Q: What does HSE give for ordered Sc0.25In0.375Al0.375N in Cmm2 (under +2.25% shear between [100] and [001])?
A: The theoretical E_gap is 2.62 eV.

Q: What does GGA-PBEsol give for spinel Ni2CoO4 in Fd-3m (remark: doubtful)?
A: The theoretical E_gap is 0.00 eV.

Q: What does Tersoff (force field) give for ordered Ge0.125Si0.875 in Pmm2 (under +1.5% shear between [100] and [010])?
A: The E_strained − E_unstrained is 0.509 meV per atom and the tangential stress is 0.534 GPa.

Task: estimate the GGA-PBE result for Zn5Ni5CaSr in Cmm2 (uniaxial [100] strain of +1.5%).
Answer: DOS near EF (about ±0.4 eV) 0.586 states/eV per atom, E_strained − E_unstrained 0.942 meV per atom and applied uniaxial stress (σ > 0 for tension) 1.404 GPa

Q: What does GGA-PBEsol give for Ti2HfO5 in Cm (-2.4% biaxial strain in the (001) plane)?
A: The cell volume per atom is 11.2 A^3/atom.

Q: What does GGA-PBEsol give for Ta3NbO10 in Amm2 (+1.6% biaxial strain in the (001) plane, other dimensions held)?
A: The theoretical E_gap is 2.42 eV.

Q: What does GGA-PBEsol give for ZnK3H5 in I4/mcm (biaxial ε∥ = +0.75%, (001) plane)?
A: The E_strained − E_unstrained is -0.155 meV per atom and the mean in-plane normal stress in the tension-positive convention is 0.240 GPa.

Q: What does GGA-PBEsol give for a free-standing 2D crystal of PtSnS4 (uniaxial strain of +3% parallel to the shortest primitive vector)?
A: The effective mass of electrons is 0.53 m_e.

Q: What does GGA-PBEsol give for SnCuAg2 in Pmm2 (biaxial ε∥ = +1.6%, (001) plane)?
A: The cell volume per atom is 17.0 A^3/atom.

Q: What does r²SCAN give for ordered In0.75Al0.25N in Pm (biaxial ε∥ = -1.5%, (100) plane)?
A: The maximum first-shell N–neighbour separation r_max is 2.201 Å and the out-of-plane strain ε⊥ for the (100) orientation is 1.027 %.

Q: What does SevenNet-0+D3(BJ) (machine-learned potential) give for ordered RuGe0.75Si0.25 in R3 (biaxial ε∥ = -0.75%, (0001) plane)?
A: The cell volume per atom is 13.6 A^3/atom.

Task: estimate the r²SCAN result for AlGaBN3 in P3m1.
Answer: effective mass of electrons 0.35 m_e

Q: What does AM05 give for Cr2MoO9 in P4/mmm?
A: The cell volume per atom is 12.3 A^3/atom.

Q: What does GGA-PBEsol give for Ca2ZnAs2 in I4/mmm (remark: without LO-TO splitting)?
A: The top zone-centre optical mode is 330 cm⁻¹.

Task: estimate the GGA-PBE result for ordered Sn0.5Si0.5C in P6_3mc.
Answer: cell length a 3.346 Å, c-axis length 11.02 Å, volumetric mass density 5.312 g/cc and average nearest-neighbour interatomic distance 1.961 Å

Task: estimate the r²SCAN result for CuAu-type In0.5Ga0.5As.
Answer: energy per atom referenced to the P3m1 structure -19.32 meV per atom

Task: estimate the r²SCAN result for delta-WN (remark: without LO-TO splitting).
Answer: top zone-centre optical mode 481 cm⁻¹

Q: What does GGA-PBEsol give for a free-standing 2D crystal of Bi2SrTe4?
A: The average nearest-neighbour interatomic distance is 3.141 Å, the geometric thickness (center to center of the outermost atoms) is 11.39 Å, the cell length a is 4.436 Å and the average Sr-site bond length (6 nearest neighbors) is 3.262 Å.

Q: What does PET-OMat-S (machine-learned potential) give for In2AlSb3 in I-4m2?
A: The lowest optical phonon frequency at Γ (imaginary shown as negative) is 38.30 cm⁻¹.

Q: What does GW (G0W0 from PBEsol) give for 3C-SiC in F-43m (at 2 GPa)?
A: The theoretical E_gap is 2.23 eV.
Experimentally, SiC (3C, F-43m) at ambient pressure has a band gap of 2.2 eV (298 K).

Q: What does GFN1-xTB (tight binding) give for zinc-blende SiGe in F-43m?
A: The Voigt–Reuss–Hill shear modulus is 39.23 GPa, the E_Hill is 100.5 GPa, the energy per atom referenced to the P3m1 structure is 1.37 meV per atom, the polycrystalline Poisson's ratio ν (Hill average) is 0.281 and the Vickers hardness HV from an empirical formula is 5.923 GPa.

Task: estimate the DFT-LDA result for ordered W0.5Mo0.5S2 in P-6m2.
Answer: theoretical direct band gap 1.508 eV
As measured, W0.5Mo0.5S2 (alloy, P63/mmc) has a smallest direct gap of 1.85 eV (photoluminescence).

Task: estimate the r²SCAN result for ordered Hf0.25Ti0.75O2 in Cm (+2% biaxial (100) strain at constant perpendicular cell length).
Answer: theoretical direct band gap 2.904 eV

Task: estimate the optB88-vdW result for NbCrAlC in P-6m2.
Answer: cell volume per atom 13.1 A^3/atom